Q: What does r2SCAN give for La2YNi(110) [P4mm, No. 99] (film thickness 9.8 Å)?
A: The calculated band gap is 0.0 eV.

Q: What does r2SCAN give for Rb2LiVCl6 [R-3m, No. 166]?
A: The lattice constant a is 7.041 Å and the lattice constant c is 34.95 Å.

Task: estimate the PET-MAD-S 1.6 (machine-learned potential) result for Cd3Zn2SeTe4 [R3m, No. 160] (remark: without LO-TO splitting).
Answer: highest zone-center phonon frequency 196 cm⁻¹

Task: estimate the PBEsol result for Hf4Ru3Ir [I4/mmm, No. 139].
Answer: density of states within about 0.2 eV of the Fermi level 0.557 states/eV per atom, shear modulus (Hill average) 71.74 GPa, Young's modulus (Hill average) 193.6 GPa, elastic constant C11 323.5 GPa, elastic constant C12 153.7 GPa and elastic constant C13 165.1 GPa

Q: What does HSE06 give for a molybdenum atom occupying a tungsten lattice site (6-fold site) in a sheet of WSTe (site fraction 1/12)?
A: The electron affinity is 3.7 eV.

Q: What does HSE06 give for the (100) surface of K2CuVS4 [Fddd] (4.0 Å film)?
A: The calculated band gap is 1.2 eV.

Task: estimate the PBEsol result for a nickel atom occupying a gold lattice site (site 5 of 6) in LaAu10Ag2 [P-1, No. 2] (site fraction 1/20).
Answer: density of states within about 0.4 eV of the Fermi level 0.359 states/eV per atom

Q: What does r2SCAN give for Ta2RuAl3 [P63/mmc, No. 194]?
A: The formation energy is -0.5 eV per atom.

Task: estimate the PBEsol result for Au3TaSe2S2 [Cmm2].
Answer: bulk modulus 39 GPa

Q: What does r²SCAN+rVV10 give for Ba2MnAs2O8 [P-1] (remark: doubtful: it relaxed to a cell whose proportions differ from the given one's by over 8%)?
A: The calculated widest gap near the Fermi level is 2.060 eV and the calculated gap between filled and empty levels is 2.060 eV.

Q: What does PBEsol give for S substituting for Br (site 3 of 6) in RbGaBr6 [P1] (1 in 18)?
A: The net spin moment of the cell is 1 μB and the largest spin moment on one atom is 0.466 μB.

Q: What does GW (G₀W₀@r²SCAN) give for ZrTiO4(100) [P-421m, No. 113] (film thickness 7.1 Å)?
A: The calculated smallest direct gap is 5.156 eV.
When bulk ZrTiO4 (alloy, Pbcn) is measured, the band gap is 3.65 eV (diffuse reflectance at room temperature).

Q: What does r2SCAN give for NaCd2InS4 [I-42m, No. 121]?
A: The hole mass (harmonic mean over directions) is 0.526 m_e.

Task: estimate the AM05 result for TiRuIrSn [I-4m2, No. 119].
Answer: density of states within about 0.4 eV of the Fermi level 0.389 states/eV per atom

Q: What does optB88-vdW give for a scandium atom occupying a lutetium lattice site in LuCuIn [P31m, No. 157] (site fraction 1/9)?
A: The density of states within about 0.4 eV of the Fermi level is 0.434 states/eV per atom.

Q: What does r2SCAN give for a neutral Ge vacancy (next to 3 Te) in Ge2Bi2STe4 [R3m] (36-atom cell)?
A: The largest spin moment on one atom is 0.006 μB.

Q: What does HSE06 give for Ta2MoGe2Si4(001) [C2, No. 5] (film thickness 6.6 Å)?
A: The density of states within about 0.2 eV of the Fermi level is 0.593 states/eV per atom.

Task: estimate the OFR2 result for a sheet of MgWO4 [C2/c, No. 15] (1-layer).
Answer: electron affinity 3.9 eV

Task: estimate the SCAN+rVV10 result for As substituting for C (site 1 of 4) in SnSi5C4Ge2 [Pmm2] (1 in 16) (remark: doubtful: it includes the strain energy of another functional's geometry).
Answer: substitution energy 0.7 eV

Task: estimate the MS-PBEl result for S substituting for P in Y2PTe [R3m] (14.3% S).
Answer: density of states within about 0.4 eV of the Fermi level 0.418 states/eV per atom

Q: What does HSE12s give for PdAg4Zn5(101) [P4/mmm, No. 123] (film thickness 9.1 Å)?
A: The density of states within about 0.2 eV of the Fermi level is 0.274 states/eV per atom.

Task: estimate the r2SCAN result for a molybdenum atom occupying a zirconium lattice site in rock salt ZrC [Fm-3m, No. 225] (site fraction 1/16).
Answer: density of states within about 0.4 eV of the Fermi level 0.212 states/eV per atom

Q: What does PBEsol give for Cr8Co [I4/mmm, No. 139]?
A: The volume is 11 Å³ per atom.

Task: estimate the HSE06 result for a (10-10) film of MgCd2S3 (approx. thickness: 10 Å, orientation: {211} (parent cubic basis), substitution: Mn for outermost Cd).
Answer: electron affinity 3.9 eV